- theta-aluminium oxide in C2/m: HSE06 calculated direct band gap 6.789 eV; vs experiment: Al2O3 (sapphire, R-3c): band gap 9.0 eV
- Al2 As1 B2 N3 in P-6m2, lattice parameters set to Al2B2N3P values: HSEsol calculated direct band gap 0.160 eV
- Cd1 Mg1 Te4 Zn2 in Pmm2, +1.5% axial strain in the [010] direction: HSE06@PBE calculated direct band gap 1.809 eV
- Cd3 S3 Se1 Zn1 in R3m: RPBE calculated direct band gap 1.308 eV
- ordered Si0.125Ge0.875 in P-43m, -0.5% equibiaxial strain in (001): PBEsol (remark: doubtful: the gap is so narrow that the bands may be crossed or inverted) calculated direct band gap 0.016 eV
- Ga1 In1 Se1 Te1 in R3m, +1.2% equibiaxial strain in (0001): PBEsol+D3 (remark: doubtful: the gap is so narrow that the bands may be crossed or inverted) calculated direct band gap 0.169 eV
- In1 N4 Sc2 Y1 in R3m: mBJ calculated direct band gap 2.431 eV
- I1 Te1 Y1, 2D sheet: r2SCAN calculated direct band gap 2.901 eV
- MgCdZnO3 in P3m1, +0.5% biaxial strain in the (0001) plane: revPBE+D3(BJ) calculated direct band gap 0.179 eV
- O5 P1 Ta1 in C2/c, -2.4% equibiaxial strain in (100): r2SCAN calculated direct band gap 4.219 eV
- CsPbClBr2 in P4/mmm, at 2 GPa: GW (G0W0@LDA) calculated direct band gap 2.529 eV; vs experiment: CsPbClBr2 (alloy, Pnma) at ambient pressure: band gap 2.59 eV
- o-hafnium dioxide in Pca21, (001) plane strained biaxially by -3.6%, remaining dimensions unchanged: HSE06@PBE calculated direct band gap 6.389 eV; vs experiment: unstrained HfO2 (monoclinic, P21/c): smallest direct gap 5.61 eV (powder, 300 K, diffuse reflectance)